* Hg4TeS3 (P-43m, #215): LDA transverse speed of sound in a polycrystal 1.333 km/s, elastic Debye temperature 149.8 K
* nickel(II) telluride (P6_3/mmc, #194), on the lattice of PdTe: GGA-PBEsol transverse speed of sound in a polycrystal 1.347 km/s, elastic Debye temperature 163.7 K
* Na4ICl3 (Pm-3m): GGA-PBE transverse speed of sound in a polycrystal 2.160 km/s, elastic Debye temperature 240.3 K
* GaAlN2 (P4/mmm), +1.5% uniaxial strain along [110]: GGA-PBEsol transverse speed of sound in a polycrystal 5.561 km/s, elastic Debye temperature 880.7 K
* barium strontium magnesium antimonide (BaSrMg4Sb4) (C2/m, #12): PET-OMAD-S (machine-learned potential) transverse speed of sound in a polycrystal 2.346 km/s, elastic Debye temperature 247.5 K
* L10 AgPd: PET-OMAD-S (machine-learned potential) transverse speed of sound in a polycrystal 2.044 km/s, elastic Debye temperature 274.6 K
* K4H3I (Pm-3m, #221): GGA-PBEsol transverse speed of sound in a polycrystal 2.081 km/s, elastic Debye temperature 217.0 K
* Ta-W compound TaW2 (I4/mmm, #139): GGA-PBEsol transverse speed of sound in a polycrystal 2.626 km/s, elastic Debye temperature 344.9 K
* Na4HF3 (Pm-3m, #221): GGA-PBEsol transverse speed of sound in a polycrystal 3.413 km/s, elastic Debye temperature 482.9 K
* Al3NP2 (Imm2, #44): GGA-PBEsol transverse speed of sound in a polycrystal 4.653 km/s, elastic Debye temperature 606.7 K
* K4HCl3 (Pm-3m, #221): PET-OMAD-S (machine-learned potential) transverse speed of sound in a polycrystal 2.345 km/s, elastic Debye temperature 251.6 K
* LaSc3As4 (Pm-3m): PET-OMAD-S (machine-learned potential) transverse speed of sound in a polycrystal 2.566 km/s, elastic Debye temperature 301.5 K
* magnesium titanium boride (MgTiB4) (Pmmm, #47): LDA transverse speed of sound in a polycrystal 7.353 km/s, elastic Debye temperature 1172 K
* scandium bismuth antimonide (Sc4Bi3Sb) (Pm-3m, #221): PET-OMAD-S (machine-learned potential) transverse speed of sound in a polycrystal 2.179 km/s, elastic Debye temperature 244.5 K
* zinc(II) selenide, +1% uniaxial strain along [111]: GGA-PBEsol transverse speed of sound in a polycrystal 2.317 km/s, elastic Debye temperature 273.5 K; vs lab value: unstrained ZnSe (F-43m): transverse speed of sound = 2.46 km/s, Debye temperature = 276 K (calorimetric, T→0 limit from published cryogenic heat capacities)
* Al2SbP (P-4m2, #115): GGA-PBE transverse speed of sound in a polycrystal 3.270 km/s, elastic Debye temperature 369.3 K
* zinc blende ZnO, -2% uniaxial strain along [001]: GGA-PBEsol transverse speed of sound in a polycrystal 2.584 km/s, elastic Debye temperature 382.0 K; vs lab value: unstrained ZnO (P63mc): transverse speed of sound = 3 km/s, Debye temperature = 416 K
* titanium orthosilicate (Cmmm, #65): GGA-PBEsol transverse speed of sound in a polycrystal 5.959 km/s, elastic Debye temperature 945.1 K
* cadmium mercury sulfide (Cd3HgS4) (Cm, #8): PET-OMAD-S (machine-learned potential) transverse speed of sound in a polycrystal 1.682 km/s, elastic Debye temperature 193.6 K
* alpha-germanium monotelluride (R3m, #160), -3% uniaxial strain along [1-100]: GGA-PBEsol transverse speed of sound in a polycrystal 2.256 km/s, elastic Debye temperature 250.8 K; vs lab value: unstrained GeTe (R3m): transverse speed of sound = 1.74 km/s (polycrystal, 300 K, resonant ultrasound), Debye temperature = 166 K (calorimetric, low-temperature limit)
* magnesium zinc selenide (MgZnSe2) (R-3m, #166), -3.6% uniaxial strain along [0001]: GGA-PBEsol transverse speed of sound in a polycrystal 2.522 km/s, elastic Debye temperature 315.0 K
* yttrium hafnium boride (Y2HfB6) (R-3m, #166): PET-OMAD-S (machine-learned potential) transverse speed of sound in a polycrystal 4.924 km/s, elastic Debye temperature 722.1 K
* InAlN2 (P3m1), -1.6% biaxial strain in the (0001) plane: GGA-PBEsol transverse speed of sound in a polycrystal 3.696 km/s, elastic Debye temperature 528.6 K
* lithium aluminum gallium telluride (Li2AlGaTe4) (I-4, #82): PET-OMAD-S (machine-learned potential) transverse speed of sound in a polycrystal 1.566 km/s, elastic Debye temperature 169.5 K